DFT results

Within G0W0@r2SCAN, RbPb2Br5 (rubidium lead bromide) (I4/mcm, no. 140) (structure from r2SCAN with the rVV10 vdW correction) is found to have a computed band gap of 4.73 eV. As measured, it has an optical gap of 3.51 eV (tetragonal layered, powder, optical absorption spectroscopy).

CaTa2O6 (Pnma) was studied in r2SCAN0, where its computed band gap equals 6.27 eV. Measurements on CaTa2O6 (phase not stated) find a band gap of 4.0 eV.

Within RPBE, CsPbI2Br (Pnma, no. 62) is found to have a computed band gap of 2.06 eV.

antifluorite Mg2Pb (r²SCAN-relaxed geometry) was studied in DD-r2SCANH (remark: without spin–orbit coupling, which may invert its bands), where its computed band gap equals 0.43 eV.

BiO(IO3) (Pca21, no. 29) (structure from r2SCAN with the rVV10 vdW correction) was studied in G0W0@r2SCAN, plus r2SCAN's shift by spin-orbit coupling, where its computed band gap equals 3.69 eV. Experiment gives it an optical gap of 3.27 eV (indirect, hydrothermal photocatalyst powder, UV-vis diffuse reflectance Tauc).

Within G0W0@HSE06, tetragonal TlSe (structure from r2SCAN with the rVV10 vdW correction) is found to have a computed band gap of 0.84 eV. Measurements on it find a band gap of 0.74 eV (298 K).

Within rVV10, CaAlSiN3 (Cc) is found to have a computed band gap of 3.33 eV. In experiments on CaAlSiN3 (Cmc21), the optical gap is 5.3 eV (powder, absorption edge, approximate, diffuse reflection).

Within B3LYP, β-GeS2 (P21/c) (on the r2SCAN+rVV10 structure) (remark: it relaxed far from the starting structure) is found to have a computed band gap of 3.79 eV. Measurements on GeS2 (amorphous) find an optical gap of 3.07 eV.

Within HSEsol, NiPS3 (C2/m, no. 12) is found to have a computed band gap of 2.87 eV. Measurements on it find an optical gap of 1.6 eV (monoclinic).

Within PBE0, BaNd2Ti3O10 (barium neodymium titanium oxide) (P21/m, no. 11) (remark: it relaxed far from the starting structure; 4f levels left out) is found to have a computed band gap of 4.76 eV.

CrF2 (chromium fluoride) (P21/c, no. 14) was studied in HSEsol, where its computed band gap equals 3.82 eV.

Within r2SCANh, zinc-blende BeS (F-43m, no. 216) is found to have a computed band gap of 4.17 eV. As measured, BeS (F-43m) has a band gap of 5.5 eV.